Calculated properties

WC run on body-centered cubic metallic lithium, neutral monovacancy (V_Li), 54-atom supercell, elemental reference states finished: formation energy = 0.58 eV; vs measured: Li (Im-3m): vacancy formation energy = 0.48 eV (high end of differing experimental values)
rVV10 run on Nb2CN (P4/mmm) finished: theoretical band gap = 0.00 eV
HSE06@PBE run on SnO2 (P3221), (0001) surface, 8.5 Å film finished: theoretical band gap = 3.31 eV; vs measured: bulk SnO2 (P42/mnm): band gap = 3.5 eV (approximate)
r2SCAN run on β-TaNO (P21/c), (001) surface, 10.2 Å film (remark: doubtful: it includes the strain energy of another functional's geometry) finished: surface energy = 1.82 J/m2
revPBE run on trigonal GaAlPSb (11-20) (P3m1, no. 156), d_slab = 8.3 Å finished: electron affinity = 3.75 eV
PBEsol run on monoclinic Si5C3Ge2 (Cm, no. 8) finished: formation energy = 0.19 eV/atom
SevenNet-l3i5 (machine-learned potential) run on tetragonal In3P2As (100) (I-4m2, no. 119), d_slab = 6.4 Å finished: surface energy = 0.54 J/m2
PBE run on rhombohedral CoPtSi4 (R-3m, no. 166) finished: bulk modulus = 161 GPa
PBEsol run on trigonal NbVC (P3m1, no. 156) finished: density of states within about 0.2 eV of the Fermi level = 0.593 states/eV per atom, mean Fermi velocity = 2.399 10⁵ m/s
PET-OMAD-S (machine-learned potential) run on rhombohedral In4Te3 (tetraindium tritelluride) (R-3m, no. 166) finished: volume = 29.2 Å³/atom; vs measured: In4Te3 (Pnnm): volume = 31.62 Å³/atom (diffraction)
MACE-MPA-0 (machine-learned potential) run on rhombohedral LaAgO2 (11-20) (R-3m, no. 166), d_slab = 7.7 Å finished: surface energy = 0.71 J/m2
LDA run on CoNiSi2 (Pmc21) (remark: doubtful: it includes the strain energy of another functional's geometry) finished: formation energy = -0.64 eV/atom
SCAN run on orthorhombic InSe (indium(II) selenide) (Pnnm, no. 58), (010) face, d_slab = 11.1 Å finished: work function = 4.32 eV; vs measured: InSe (R3m): work function = 4.5 eV ((001) face, XPS secondary-electron cutoff)
PET-MAD-S 1.6 (machine-learned potential) run on NbSnPtSe4S2, sheet finished: formation energy = -0.57 eV/atom
PET-OMAD-S (machine-learned potential) run on monoclinic Ag2CuSn (P2_1/m, no. 11) finished: bulk modulus = 100 GPa
r2SCAN run on orthorhombic Cd2HgSTe2 (Imm2, no. 44) finished: lattice constant a = 4.510 Å, lattice constant b = 4.511 Å, lattice constant c = 18.83 Å, density = 6.179 g/cm³, mean distance to the nearest neighbour = 2.712 Å, shortest distance between two atoms = 2.597 Å
PBE run on face-centered cubic nickel (001), d_slab = 8.7 Å finished: density of states within about 0.2 eV of the Fermi level = 1.645 states/eV per atom, spin polarisation near the Fermi level = -79.88 %, largest spin moment on one atom = 0.779 μB
PBEsol run on rhombohedral CdBe4S3Se2 (R3m, no. 160), neutral oxygen interstitial defect (O_i), supercell size: 40 atoms finished: largest shift of a host atom = 0.432 Å
PBEsol run on monoclinic SnGe2Si3N8 (Pm, no. 6), neutral silicon vacancy (V_Si) (site 3 of 3), 28-atom supercell, elemental reference states (remark: doubtful) finished: formation energy = 11.70 eV
revPBE run on B2 caesium chloride (110), d_slab = 17.3 Å finished: theoretical band gap = 4.44 eV; vs measured: bulk CsCl (Pm-3m): band gap = 8.3 eV
SCAN run on Ge3SiO8 (C2), neutral O vacancy (site 1 of 4), 24-atom cell finished: theoretical widest gap near the Fermi level = 4.165 eV, theoretical gap between filled and empty levels = 4.165 eV
PBE run on hexagonal Ge5C (P-62m, no. 189) finished: density of states within about 0.4 eV of the Fermi level = 0.074 states/eV per atom
PBE run on Ga2AlNP2, thin (010)-oriented layer, ~7 Å thick, indexed on the ordered crystal's axes finished: ionization energy = 5.53 eV
PBE0@PBE run on trigonal CaH12O6I2 (P321, no. 150), sulfur substituting for iodine (S_I), 1/4 substitution (remark: doubtful) finished: theoretical widest gap near the Fermi level = 2.336 eV
PBE run on trigonal CsRb2Sn3I9 (P-3m1, no. 164) finished: density = 4.057 g/cm³, mean distance to the nearest neighbour = 3.384 Å, lattice constant a = 8.861 Å, lattice constant c = 10.85 Å, mean distance from Cs to its 12 nearest neighbours = 4.441 Å, mean distance from Rb to its 12 nearest neighbours = 4.424 Å
PBE run on orthorhombic Hf3Nb5C5N3 (Amm2, no. 38) finished: density of states within about 0.4 eV of the Fermi level = 0.320 states/eV per atom
PBEsol run on rhombohedral Sc3AlN4 (R-3m, no. 166), sulfur substituting for nitrogen (S_N) (next to 6 Sc), 25% S doping finished: lattice constant a = 3.180 Å, lattice constant c = 32.21 Å, mean distance from the doped site to its 6 nearest neighbours = 2.543 Å, change in volume per atom = 12.62 %
HSE06@PBE run on beta-GaSe (P63/mmc), sheet, 2 layers finished: theoretical band gap = 2.26 eV; vs measured: GaSe (P63/mmc): band gap = 3.5 eV (film, doped, 1 layer, 77 K, scanning tunnelling spectroscopy)
PBE run on TiAl4, thin (001)-oriented layer, parent-cubic {310} orientation, thickness of about 10 Å, with replacement of the outermost aluminum by nickel finished: density of states within about 0.2 eV of the Fermi level = 0.823 states/eV per atom
HSE06 run on B2NAs (P-4m2), neutral As-on-N antisite, 32-atom cell finished: theoretical widest gap near the Fermi level = 0.998 eV, theoretical gap between filled and empty levels = 0.998 eV
PBEsol run on orthorhombic VMo3 (010) (Cmmm, no. 65), d_slab = 4.4 Å finished: surface energy = 3.03 J/m2
PBEsol run on hexagonal GeO2 (germanium oxide) (P6_3/mmc, no. 194) finished: volume = 21.5 Å³/atom; vs measured: GeO2 (P42/mnm): volume = 9.26 Å³/atom (diffraction)